DFT results

formula & space group & method & remark & mean atomic volume [Å^3/atom] & measured \\
\hline
HfPtCuIn & F-43m & PET-OMat-S (machine-learned potential) & - & 17.3 & - \\
NbPtS$_{2}$Se$_{2}$ & No. 8 & r²SCAN+D3(BJ) & - & 20.6 & - \\
Sc$_{2}$PSbO$_{8}$ & No. 65 & SevenNet-0 (machine-learned potential) & - & 10.9 & - \\
CoPSe & No. 14 & PET-OMat-S (machine-learned potential) & - & 15.1 & - \\
ordered In$_{0.25}$Ga$_{0.5}$Al$_{0.25}$As & No. 82 & PET-OMat-S+D3(BJ) (machine-learned potential) & - & 24.2 & - \\
TaGaOBr$_{3}$Cl & No. 1 & rev-vdW-DF2 & - & 25.4 & - \\
Co$_{3}$AgCu$_{2}$ & No. 156 & PET-OMat-S (machine-learned potential) & - & 12.4 & - \\
ordered Al$_{0.5}$Ga$_{0.5}$Se & No. 8 & rVV10 & doubtful: it relaxed to a cell whose proportions differ from the given one's by over 8% & 25.8 & - \\
Sc2C & P-3m1 & GGA-PBEsol & - & 17.5 & - \\
Ba2CaO3 & Immm & rigid-ion Morse (force field) & - & 18.2 & - \\
brannerite UTi$_{2}$O$_{6}$ & - & SevenNet-l3i5 (machine-learned potential) & - & 12.6 & volume = 12.45 Å³/atom (diffraction) \\
TiV4Mo & Cmmm & r²SCAN & - & 14.2 & - \\
ordered La$_{2}$Pt$_{3}$Zn$_{0.5}$Hg$_{0.5}$Sn$_{4}$ & No. 121 & optPBE-vdW & - & 23.9 & - \\
HfH$_{2}$Se$_{2}$ & No. 12 & GGA-PBEsol & doubtful: it relaxed to a cell whose proportions differ from the given one's by over 8% & 22.3 & - \\
AgHS & Aem2 & HSE06+D3 & - & 19.1 & - \\
Ti$_{4}$AlCNO & No. 44 & MACE-MPA-0 (machine-learned potential) & - & 11.6 & - \\
CaAl$_{2}$O$_{4}$ & No. 11 & GGA-PBEsol & - & 10.3 & CaAl2O4 (P21/c): volume = 12.76 Å³/atom (diffraction) \\
Ir$_{2}$NiCu$_{2}$Al$_{5}$ & No. 38 & GGA-PBEsol & - & 12.9 & - \\
Au$_{3}$Al$_{3}$SeS$_{5}$ & No. 8 & r²SCAN & - & 19.9 & - \\
Zn2SnGeO6 & R3 & GGA-PBEsol & - & 10.4 & - \\
ordered SrS$_{0.2}$Se$_{0.8}$ & No. 139 & PET-OMat-S (machine-learned potential) & - & 30.6 & - \\
In$_{4}$Ga$_{2}$ScAlO$_{12}$ & No. 1 & GGA-PBEsol & doubtful: it relaxed to a cell whose proportions differ from the given one's by over 8% & 12.1 & - \\
ordered BaSi$_{0.25}$Ge$_{0.75}$N$_{2}$ & No. 81 & HSE & - & 15.3 & - \\
In$_{4}$BNP$_{4}$ & No. 8 & PET-MAD-S 1.6 (machine-learned potential) & - & 20.2 & - \\